At the LDA level, CuSnO2 [Imma] (remark: doubtful: it includes the strain energy of another functional's geometry) shows a formation energy of -1.00 eV per atom.
At the r2SCAN level, NiCuAl2 [P4/mmm] shows a density of electronic states g(E) within roughly 0.2 eV on either side of the Fermi level of 0.211 states/eV per atom and a mean carrier speed at the Fermi energy of 9.663 10⁵ m/s.
At the PBEsol level, α-TeO2 (+1.5% equibiaxial strain in (100)) shows an elastic strain energy of 1.303 meV atom⁻¹ and a mean biaxial stress (tension positive) of 1.064 GPa.
At the PBE level, HfNb4N5 [I4/mmm] shows an atomic volume of 11.0 Å³ per atom.
According to PBEsol, Hf3ZrO8 [Amm2] has a first-shell Hf bond distance (max.) of 2.060 angstrom.
According to rev-vdW-DF2, AsN [Cmc2_1] has a density ρ of 4.969 g/cm^3, an avg. NN distance rNN of 1.912 angstrom, a lattice parameter a of 2.975 angstrom, a lattice parameter b of 10.15 angstrom, a unit-cell parameter c of 3.938 angstrom and an average of the 3 shortest interatomic distances from the N site of 1.927 angstrom.
At the PET-OMAD-S (machine-learned potential) level, ZrTiN2 [P4/mmm] shows a total energy with respect to the C2/m structure of 14.50 meV atom⁻¹.
At the LDA level, MoGeO4 [Cmmm] (remark: without LO-TO splitting) shows a highest Γ-point phonon frequency of 792 cm^-1.
At the AM05 level, ScInS2Se [P2/m] shows a computed band gap Eg of 0.00 eV.
According to PET-OMat-S (machine-learned potential), CaCu5-type ThCo5 has a formation energy of -0.13 eV per atom. In the lab, it shows a formation enthalpy of -102 kJ/mol (give or take 0.024, by direct synthesis calorimetry).
According to LDA, GeZnO2 [P3m1] has a me* of 0.49 mₑ.
At the SevenNet-0 (machine-learned potential) level, PbCuTiO4 [I4mm] shows a frequency of the lowest Γ-point optical mode (negative values denote imaginary frequencies) of -177.9 cm^-1.
According to PET-OMat-S (machine-learned potential), TaW3 [Fm-3m] has a frequency of the lowest Γ-point optical mode (negative values denote imaginary frequencies) of 168.7 cm^-1.
At the PBE level, Ti2TaNbCo8 [P3m1] shows a density of electronic states g(E) within roughly 0.4 eV on either side of the Fermi level of 1.459 states/eV per atom, a spin polarisation in the vicinity of the Fermi level of -11.89 % and a largest local magnetic moment (spin contribution) of 0.839 μB.
According to LDA, Ti2Fe4SnC [P4/mmm] (P = 10 GPa) has an atomic volume of 10.7 Å³ per atom.
At the PBEsol level, Sr2ZrTiO6 [I4/m] (P = 3 GPa) shows a lattice parameter a of 5.581 angstrom, a unit-cell parameter c of 8.051 angstrom, a density ρ of 5.433 g/cm^3, an avg. NN distance rNN of 2.087 angstrom, a shortest Sr–neighbor distance in the first coordination shell of 2.571 angstrom and a first-shell Sr bond distance (max.) of 3.093 angstrom.
According to PBE, InSn [C222] has a computed band gap Eg of 0.00 eV. When InSn (phase not stated) is measured, the band gap is 0 eV (a metal, no gap).
At the PET-OMAD-S (machine-learned potential) level, GaAlSb2 [R3m] shows a C44 of 24.43 GPa, a polycrystalline Poisson's ratio ν (Hill average) of 0.258, a Vickers hardness (empirical model) of 4.186 GPa, a polycrystalline longitudinal sound velocity of 4.164 km s⁻¹, an isotropic aggregate VS of 2.379 km s⁻¹ and a θD^el of 256.6 K. Experiment gives Al0.5Ga0.5Sb (alloy, F-43m) a Knoop hardness of 335 kgf/mm² (polycrystal).
According to PET-MAD-S 1.6+D3(BJ) (machine-learned potential), Al2SeS [P-6m2] (ordered, space group P-6m2, 0% unlike pairs) has an atomic volume of 23.2 Å³ per atom.
At the PBE0@PBE level, InAlSb2 [P3m1] shows a computed minimum direct energy gap of 1.582 eV.
At the MACE-MPA-0 (machine-learned potential) level, InGa3N4 [R3m] shows an atomic volume of 12.7 Å³ per atom.
According to r2SCAN, Mg3GaAlO6 [R3m] (+1.5% uniaxial strain parallel to [0001]) has a lattice parameter a of 3.167 angstrom, a unit-cell parameter c of 41.32 angstrom, a density ρ of 3.687 g/cm^3, an avg. NN distance rNN of 1.940 angstrom, a shortest Al–neighbor distance in the first coordination shell of 2.046 angstrom and a first-shell Al bond distance (max.) of 2.047 angstrom.
According to PET-OMAD-S (machine-learned potential), ZrSi7C8 [P3m1] has an atomic volume of 11.0 Å³ per atom.
At the MACE-MPA-0 (machine-learned potential) level, In5Sn [R32] (remark: without LO-TO splitting) shows a highest Γ-point phonon frequency of 94 cm^-1.